Computed values

With rigid-ion Morse (force field), we obtain for TiSiO4 (F-43m) a volume of 20.0 Å³ per atom.

With DFT (PBE), we obtain for TaLi2PO6 (R3, rhombohedral) a calculated smallest direct gap of 3.491 eV.

With DFT (PBEsol), we obtain for NaNiO2 (Cmcm) (spins ferromagnetic) a largest spin moment on one atom of 0.703 μB. Measurements on NaNiO2 (monoclinic Jahn-Teller distorted layered structure, C2/m) find an ordered moment of 1 μB (powder, for Ni, neutron diffraction).

Calculations on ZrTi3O8 (Cm) (+0.8% biaxial strain in the (100) plane) with r2SCAN+D3(BJ)-ATM yield an energy relative to the unstrained cell of 1.317 meV/atom and a mean in-plane stress, positive in tension of 2.084 GPa.

With DFT (r2SCAN), we obtain for TaVO5 (Cmmm) (at 3 GPa) a volume of 16.7 Å³ per atom. Experimentally, TaVO5 (Pnma) at ambient pressure has a volume of 16.19 Å³/atom (diffraction).

With DFT (LDA), we obtain for MoTaS4 (P-6m2, hexagonal) (+0.75% (0001) biaxial strain) a density of states within about 0.2 eV of the Fermi level of 0.393 states/eV per atom, an energy relative to the unstrained cell of 1.746 meV/atom and a mean in-plane stress, positive in tension of 2.123 GPa.

Calculations on CoAu2PtSi4 (Pm, monoclinic) (using the PtPd2CoSi4 cell parameters) with DFT (PBE) yield a calculated band gap of 0.00 eV.

With rev-vdW-DF2, we obtain for ordered WS0.25Te1.75 (P3m1, trigonal) (remark: doubtful: the gap is so narrow that the bands may be crossed or inverted) a calculated band gap of 0.13 eV.

With MACE-MPA-0 (machine-learned potential), we obtain for TaGaCaSrO6 (I-4, tetragonal) (+2.4% (001) biaxial strain) an energy relative to the unstrained cell of 9.481 meV/atom and a mean in-plane stress, positive in tension of 4.917 GPa.

With DFT (r2SCAN), we obtain for rhombohedral Sb (sheared by +6.75% between the [0001] and [1-100] axes) an energy relative to the unstrained cell of 12.65 meV/atom and a shear stress of 1.849 GPa.

With PBE+D3, we obtain for GaCuO2 (P3m1, trigonal) (P = 4 GPa) (remark: doubtful: the average over energy may be far from the value at the Fermi level itself, and can even change the other way) a density of states within about 0.2 eV of the Fermi level of 0.399 states/eV per atom.

With DFT (r2SCAN), we obtain for ordered SnS0.5Te0.5 (P4/nmm, tetragonal) (P = 3 GPa) a lattice constant a of 4.261 Å, a lattice constant c of 11.93 Å, a density of 6.091 g/cm³, a mean distance to the nearest neighbour of 2.854 Å and a mean distance from the Sn site to its 6 nearest neighbours of 3.006 Å.

With LDA+U, we obtain for PbTiBa2O6 (Amm2, orthorhombic) (-1.5% (001) biaxial strain) an electron effective mass of 0.50 electron masses.

Calculations on hcp Cu (P63/mmc) (at 9 GPa) with EAM (force field) yield a volume of 11.4 Å³ per atom. Experiment gives Cu (Fm-3m) at ambient pressure a volume of 11.81 Å³/atom (diffraction).

Calculations on TiZr2N3 (P-3m1, trigonal) with DFT (PBEsol) yield an elastic constant C33 of 454.6 GPa, an elastic constant C44 of 201.3 GPa, a Poisson's ratio (Hill average) of 0.244, a longitudinal speed of sound in a polycrystal of 8.514 km/s, a transverse speed of sound in a polycrystal of 4.952 km/s and an elastic Debye temperature of 736.2 K.

Calculations on B1 KF (P = 8 GPa) with optB88-vdW yield a volume of 16.2 Å³ per atom. In the lab, KF (Fm-3m) at ambient pressure shows a volume of 19.11 Å³/atom (diffraction).